Simulation summary

Formula	Symmetry	Case	Theory	Result	experiment
AlBe₃N₃	#194	temperature: 300, grain: 20	DFT (r2SCAN)	lattice contribution to the c-axis thermal conductivity at room temperature from Boltzmann transport theory at the r2SCAN level 16.95 W m-1 K-1	-
calcite-type AlBO3	R-3c	temperature: 300	DFT (r2SCAN)	lattice contribution to the c-axis thermal conductivity at room temperature from Boltzmann transport theory at the r2SCAN level 42.60 W m-1 K-1	-
HfCeO₄	#13	temperature: 300	DFT (r2SCAN)	lattice contribution to the c-axis thermal conductivity at room temperature from Boltzmann transport theory at the r2SCAN level 5.24 W m-1 K-1	-
Cu2S	P43212	temperature: 300	DFT (r2SCAN)	lattice contribution to the c-axis thermal conductivity at room temperature from Boltzmann transport theory at the r2SCAN level 0.91 W m-1 K-1	Cu2S (phase not stated): thermal conductivity 0.00418 W/(cm K) (293.2 K, electrical conductivity 370 S/cm)
ZrBa₄N₄	#2	temperature: 300	DFT (r2SCAN)	lattice contribution to the c-axis thermal conductivity at room temperature from Boltzmann transport theory at the r2SCAN level 1.08 W m-1 K-1	-
Sn₄PbZnNa₂	#1	temperature: 300	DFT (r2SCAN)	lattice contribution to the c-axis thermal conductivity at room temperature from Boltzmann transport theory at the r2SCAN level 0.71 W m-1 K-1	-
Bi₄SnSr₄	#218	temperature: 300	r2SCAN+rVV10	lattice contribution to the c-axis thermal conductivity at room temperature from Boltzmann transport theory at the r2SCAN level 0.57 W m-1 K-1	-
CuAs₂	#14	temperature: 300	DFT (r2SCAN)	lattice contribution to the c-axis thermal conductivity at room temperature from Boltzmann transport theory at the r2SCAN level 2.43 W m-1 K-1	-
SnZnTe₂	#160	temperature: 300	r2SCAN+rVV10	lattice contribution to the c-axis thermal conductivity at room temperature from Boltzmann transport theory at the r2SCAN level 1.46 W m-1 K-1	-
CuAgSiTe₃	#9	temperature: 300	DFT (r2SCAN)	lattice contribution to the c-axis thermal conductivity at room temperature from Boltzmann transport theory at the r2SCAN level 1.70 W m-1 K-1	-
Be₂TeSe	#122	temperature: 300	r2SCAN+rVV10	lattice contribution to the c-axis thermal conductivity at room temperature from Boltzmann transport theory at the r2SCAN level 44.75 W m-1 K-1	-
Be2PdSe2S	P-4m2	temperature: 300	DFT (r2SCAN)	lattice contribution to the c-axis thermal conductivity at room temperature from Boltzmann transport theory at the r2SCAN level 5.88 W m-1 K-1	-
Se₂S	#5	temperature: 300	r2SCAN+rVV10	lattice contribution to the c-axis thermal conductivity at room temperature from Boltzmann transport theory at the r2SCAN level 3.87 W m-1 K-1	-
TaSnInO₆	#149	temperature: 300	DFT (r2SCAN)	lattice contribution to the c-axis thermal conductivity at room temperature from Boltzmann transport theory at the r2SCAN level 18.05 W m-1 K-1	-
CaMg2Bi2	P-3m1	temperature: 300, grain: 50	DFT (r2SCAN)	lattice contribution to the c-axis thermal conductivity at room temperature from Boltzmann transport theory at the r2SCAN level 4.86 W m-1 K-1; bulk-normalised phonon thermal conductivity κ_ph/κ_ph,bulk at grain size d = 50 nm and T = 300 K (r2SCAN) 46 %	thermal conductivity 2.91 W/(m K) (polycrystal, 295 K, less the electrons' part, measured total less Wiedemann-Franz electronic part)
Mg₂GeO₄	#227	temperature: 300	DFT (r2SCAN)	lattice contribution to the c-axis thermal conductivity at room temperature from Boltzmann transport theory at the r2SCAN level 34.13 W m-1 K-1; κ_lat/α_linear (r2SCAN, 300 K) 5.04 MW/m	-